NaCl-type potassium bromide by HSEsol (remark: of the electrons alone, at long wavelengths) → RI 1.57, optical birefringence 0.000 [measured: refractive index 1.56 (at 632 nm)]
CsCl-type thallium chloride, after r2SCAN+rVV10 structural relaxation by r2SCAN+rVV10 with independent particles and G0W0's gap, at long wavelengths → RI 2.18, optical birefringence 0.000 [measured: refractive index 2.162 (long-wavelength limit, n infinity)]
indium phosphide (InP) by r2SCAN+rVV10 (remark: of the electrons alone, at long wavelengths) → RI 3.10, optical birefringence 0.000 [measured: refractive index 3.5 (bulk)]
rocksalt sodium fluoride (Fm-3m) by revPBE (remark: of the electrons alone, at long wavelengths) → RI 1.35, optical birefringence 0.000 [measured: refractive index 1.326 (single crystal, at 589 nm, 298 K)]
silver iodide (AgI) (F-43m) by revPBE+D3 (remark: of the electrons alone, at long wavelengths) → RI 2.27, optical birefringence 0.000 [measured: refractive index 2.22 (sphalerite, at 589 nm); AgI (iodyrite, P63mc): size of the birefringence 0.01 (single crystal, at 589 nm)]
chalcopyrite copper gallium sulfide (I-42d) by r2SCAN0 (remark: of the electrons alone, at long wavelengths) → RI 2.44, optical birefringence 0.00346 [measured: refractive index 2.67 (chalcopyrite), size of the birefringence 0.0057 (ne < no)]
GdCOB (Ca₄GdO(BO₃)₃) (Cm) by PBE+D3 (remark: of the electrons alone, at long wavelengths) → RI 1.80, optical birefringence 0.0359 [measured: size of the birefringence 0.035 (single crystal, at 532 nm)]
cadmium indium sulfide (CdIn₂S₄) (Fd-3m) by HSEsol (remark: of the electrons alone, at long wavelengths) → RI 2.48, optical birefringence 0.000 [measured: refractive index 2.55]
perovskite potassium cobalt fluoride by BLYP (remark: of the electrons alone, at long wavelengths) → RI 1.72, optical birefringence 0.000 [measured: refractive index 1.475 (at 589 nm)]
α′-NaV₂O₅, cell and ions relaxed in r2SCAN+U by r2SCAN+U with independent particles and HSE06's gap (remark: at long wavelengths) → RI 2.48, optical birefringence 0.996
celestine (SrSO4) (Pnma), on the r2SCAN+rVV10 structure by DFT (r2SCAN) (remark: of the electrons alone, at long wavelengths) → RI 1.65, optical birefringence 0.0125 [measured: refractive index 1.62 (celestite, at 589 nm, single value), size of the birefringence 0.009 (celestine, at 589 nm, gamma minus alpha)]
CaTe₂O₅ (P2₁/c) by hybrid DFT (HSE06) (remark: of the electrons alone, at long wavelengths) → RI 1.81, optical birefringence 0.155
calcium metaniobate (CaNb₂O₆) (Pbcn) by revPBE (remark: of the electrons alone, at long wavelengths) → RI 2.13, optical birefringence 0.158 [measured: refractive index 2.18 (fersmite, single crystal, greatest principal value)]
tetragonal terbium phosphate by PBE+D3 (remark: of the electrons alone, at long wavelengths) → RI 1.82, optical birefringence 0.111 [measured: refractive index 1.866 (at 589 nm, along c)]
LiI (Fm-3m) by revPBE (remark: of the electrons alone, at long wavelengths) → RI 1.98, optical birefringence 0.000 [measured: refractive index 1.96 (298 K, Eu-activated)]
spinel zinc gallate by DFT (PBE) (remark: of the electrons alone, at long wavelengths) → RI 2.07, optical birefringence 0.000 [measured: refractive index 1.91 (spectroscopic ellipsometry)]